DFT results

At the PBEsol level, cubic SrSnO3 (space group Pm-3m) (remark: doubtful) shows a reciprocal of the direction-averaged inverse hole effective mass of 0.986 m0.
According to PBE+D3(BJ), MoNbSSe3 (space group P3m1, No. 156) (-1% uniaxial strain along [1-100]) has a theoretical energy gap of 0.00 eV.
At the PBEsol level, PdNa2C2 (space group P-3m1, No. 164) (-1.2% biaxial strain in the (0001) plane) shows a lattice parameter a of 4.405 Å, a lattice parameter c of 5.217 Å, a density of 3.341 g/cm^3, a ⟨dNN⟩ of 1.940 Å, a minimum first-shell distance around C of 1.269 Å and a maximum distance from C to its first-shell neighbors of 1.269 Å. In experiments on unstrained PdNa2C2 (P-3m1), a = 4.464 Å (powder diffraction).
At the PBE level, orthorhombic Ni2Ge shows a formation energy from the elements of -0.29 eV/atom. Measurements on it find a formation enthalpy of -110.1 kJ/mol.
According to PBE, AlIn2P3 (space group P3m1, No. 156) has an atomic volume of 24.4 Å³/atom.
According to PBE, FeHoNdSi2 (space group C2/m, No. 12) has a formation energy from the elements of -0.65 eV/atom.
According to MACE-MPA-0 (machine-learned potential), Au3Ag2Cu2In2 (space group P3m1) has a formation energy from the elements of -0.05 eV/atom.
According to LDA, 2H-SiC (started as wurtzite) has a theoretical direct band gap of 3.863 eV. Measurements on SiC (3C, F-43m) find a smallest direct gap of 6.0 eV (298 K).
According to r2SCAN, GaAl3As4 (space group Cm) has a minimum first-shell distance around As of 2.452 Å and a maximum distance from As to its first-shell neighbors of 2.467 Å.
According to PBE, ordered Ta0.5Nb0.5C (space group P-6m2, No. 187) has a lattice parameter a of 3.056 Å, a lattice parameter c of 5.752 Å, a density of 10.63 g/cm^3, a ⟨dNN⟩ of 2.274 Å, a minimum first-shell distance around C of 2.272 Å and a maximum distance from C to its first-shell neighbors of 2.280 Å.
At the PBEsol level, Sn2SSe (space group R-3m) (at 0.5 GPa) shows a lowest Γ-point phonon frequency excluding acoustic modes (imaginary reported as negative) of 44.72 cm⁻¹.
According to HSE06, ordered Mg0.25Cd0.75F2 (space group Immm, No. 71) has a theoretical energy gap of 5.45 eV.